{"formula": "monoclinic BaScAgSe3", "sg": "P21/m", "xc": "r2SCAN", "mean electron mass [electron masses]": 0.55}
{"formula": "rhombohedral MoAl5", "sg": "R32", "xc": "LDA", "density of states within about 0.2 eV of the Fermi level [states/eV per atom]": 0.264}
{"formula": "orthorhombic Nb2C (niobium subcarbide)", "sg": "Pnnm", "xc": "r2SCAN-L", "density of states within about 0.2 eV of the Fermi level [states/eV per atom]": 0.427}
{"formula": "B4 magnesium sulphide", "xc": "LDA", "theoretical smallest direct gap [eV]": 3.190}
{"formula": "chalcopyrite copper gallium selenide", "case": "under biaxial strain of +0.8% in the (110) plane", "xc": "SevenNet-0 (machine-learned potential)", "volume [Å³ per atom]": 22.8, "experiment": "unstrained CuGaSe2 (I-42d): volume 21.76 Å³/atom (293 K, diffraction)"}
{"formula": "orthorhombic Nb4Cu3Rh", "sg": "Pmmm", "case": "constrained to the Nb4Ir3Rh lattice", "xc": "r2SCAN+rVV10", "density of states within about 0.2 eV of the Fermi level [states/eV per atom]": 0.841}
{"formula": "hexagonal LaFe2Ge", "sg": "P63/mmc", "xc": "r2SCAN", "net moment [μB per atom]": 1.10}
{"formula": "Pt2NiAgCu8", "sg": "P2/m", "xc": "HSE06", "remark": "doubtful: it includes the strain energy of another functional's geometry", "energy of formation [eV per atom]": -0.04}